H/Br-terminated Si(111) (H:Br = 2:1, ε = +0.5%); VASP (PBE); grafting energy -0.245 eV per site; ionization energy I 5.11 eV; electron affinity energy 4.57 eV
Ni2P2Tm(101) surface (space group Pnma); r2SCAN (remark: on the Tm side of (101), C next to Tm, H to P and Tm); final-state energy for CH4 dissociation onto adjacent sites (r2SCAN) 0.25 eV
CsZr2Te3 (space group P-6m2); r2SCAN; mass density 6.14 g/cm^3; decomposition energy ΔE_d (compound minus competing phases) 109 meV atom⁻¹; energy of cohesion 4.20 eV/atom; DOS at the Fermi level 0.30 per eV per atom
Cu3O4V (space group I-42m); DD-r2SCANH with spin-orbit coupling; computed bandgap 1.32 eV [measured: optical gap 1.17 eV (roughly, at an unstated temperature, by diffuse reflectance, on a powder)]
Cs2Se3Si (space group C2/m); HSE06; computed bandgap 3.16 eV
GaAs, doped with 10^15.4 cm⁻³ Zn, grown at 480 °C with anion share 0.8; our DFT code (r2SCAN); log₁₀ of the hole density in cm⁻³ 15.40; acceptor transition level relative to the VBM 0.0222 eV; solid solubility as log10(atoms/cm³) 20.12; chemical-potential supersaturation -1.23 eV
wulfenite (MoO4Pb); r2SCAN; magnetic moment per atom 0.00 μB/atom
Be3CaO4 (space group Ama2); DD-r2SCANH; excess of the smallest direct bandgap over the fundamental bandgap at the DD-r2SCANH level 0.27 eV
GeLaNi (space group Pnma); r2SCAN; mass density 7.67 g/cm^3; decomposition energy ΔE_d (compound minus competing phases) 60 meV atom⁻¹; energy of cohesion 4.86 eV/atom; DOS at the Fermi level 0.67 per eV per atom
hcp Al(20-21) surface (space group P63/mmc); r2SCAN; work function 4.18 eV [measured: Al (phase not stated): work function 4.25 eV (average of many determinations)]
TiN-gated HfO2/SiO2 (t_HfO2 = 2.75 nm, t_SiO2 = 0.4 nm, Sc ×1 and Ti ×1 in cap plane, V_O ×3 in O plane, vacancy ×4 in contact plane, C ×1 in 2nd plane); our DFT code (r2SCAN); gate-source threshold voltage 0.645 V; common logarithm of the gate leakage current per unit area -8.77 A/cm²; channel carrier density n_s 0.954 10¹²/cm²; gate effective work function 4.85 eV
ClIMn (space group Pmmn); r2SCAN+rVV10; heat of formation -0.97 eV/atom
SnO containing 10^18.7 Li atoms/cm³, grown at 520 °C and anion richness 1 (0 = anion-poor, 1 = anion-rich); VASP (PBEsol); log₁₀ of the hole density in cm⁻³ 19.37; acceptor transition level relative to the VBM 0.0606 eV; solid solubility as log10(atoms/cm³) 19.41; chemical-potential supersaturation -0.139 eV
AsCuGa2S2 (space group I-4m2); r2SCAN; heat of formation -0.59 eV/atom
As2BaV2 (space group I4/mmm); r2SCAN; maximum magnetic moment on an individual atom 1.54 μ_B; magnetization 0.00 T; Fermi-level spin polarization magnitude 0.0 %; magnetic energy difference ΔE = E_other − E_FM (lowest-energy other order) -122 meV per magnetic atom
Br3KPt (space group P21/c), Se dopant on a Br site; the study of a defect (r2SCAN+rVV10, against HSE06's band edges); defect formation energy (DFE) with E_F at the center of the band gap, under defect-favoring growth conditions 0.37 eV; classical energy barrier to non-radiative capture at the defect 1.46 eV